First-principles data

When Ru2Si (P6_3/mmc) (at 16 GPa) is calculated with DFT (PBEsol), the cell volume per atom is 12.3 Å³/atom.
When W3MoSe8 (Pmm2) (biaxial ε∥ = -1%, (010) plane) is calculated with GFN1-xTB (tight binding), the cell volume per atom is 18.7 Å³/atom.
We ran DFT (PBE) on Ga6P5As (P3m1) and found that its cell volume per atom is 21.3 Å³/atom.
When Li2TaNbO6 (P4/m) is calculated with DFT (PBEsol), the cell volume per atom is 11.3 Å³/atom.
When cubic BAs (F-43m) is calculated with r2SCAN meta-GGA, the cell volume per atom is 13.7 Å³/atom. In the lab, it shows a volume of 13.63 Å³/atom (diffraction).
When In2PAs (P3m1) is calculated with SCAN, the cell volume per atom is 26.8 Å³/atom.
We ran DFT (PBE) on MoMn4SiC (Cmc2_1) and found that its cell volume per atom is 11.1 Å³/atom.
We ran DFT (PBEsol) on Ta3Nb3Ge2 (R32) (under uniaxial strain of +1.5% in the [0001] direction) and found that its cell volume per atom is 16.8 Å³/atom.
When CoPt3Al6 (P3m1) (biaxial ε∥ = +1.6%, (0001) plane) is calculated with DFT (PBEsol), the cell volume per atom is 15.6 Å³/atom.
We ran optB88-vdW on AlB2As3 (P-6m2) and found that its cell volume per atom is 18.8 Å³/atom.
When Li2BiNbO6 (R-3) (at 8 GPa) is calculated with DFT (PBE), the cell volume per atom is 10.9 Å³/atom.
We ran rigid-ion Morse (force field) on MgNiFe4O8 (R3m) (at 3 GPa) and found that its cell volume per atom is 10.0 Å³/atom.
When TaNbCo4 (R-3m) (ferromagnetic order) is calculated with DFT (PBEsol), the cell volume per atom is 12.3 Å³/atom.
We ran DFT (PBEsol) on Mg2CdZnO4 (C2/m) and found that its cell volume per atom is 10.4 Å³/atom.
We ran MACE-MPA-0 (machine-learned potential) on EuC6 (P6_3/mmc) and found that its cell volume per atom is 10.9 Å³/atom.
When SnMgO2 (P4mm) is calculated with PBE+D3(BJ), the cell volume per atom is 17.1 Å³/atom.
We ran SevenNet-l3i5 (machine-learned potential) on HfTi2N3 (P21/m) and found that its cell volume per atom is 10.3 Å³/atom.
When EuCu2GeS4 (P3_121) is calculated with PBE+U, the cell volume per atom is 21.1 Å³/atom.
We ran PET-OMAD-S (machine-learned potential) on Y2O3 (R-3c) and found that its cell volume per atom is 14.3 Å³/atom. Measurements on Y2O3 (Ia-3) find a volume of 14.91 Å³/atom (diffraction).
When KTaO3 (R-3) is calculated with DFT (PBE), the cell volume per atom is 15.8 Å³/atom. When KTaO3 (Pm-3m) is measured, the volume is 12.69 Å³/atom (298 K, diffraction).
When HfSi3O8 (Fmm2) (at 3 GPa) is calculated with DFT (PBE), the cell volume per atom is 20.4 Å³/atom.
We ran r2SCAN meta-GGA on Tl2Pb2CuO6 (I4/mmm) and found that its cell volume per atom is 14.9 Å³/atom.
We ran r2SCAN meta-GGA on AlB2-type YB2 and found that its cell volume per atom is 12.1 Å³/atom. In experiments on it, the volume is 11.98 Å³/atom (diffraction).
When PbGeO4 (Pmn2_1) is calculated with SevenNet-0+D3(BJ) (machine-learned potential), the cell volume per atom is 11.9 Å³/atom.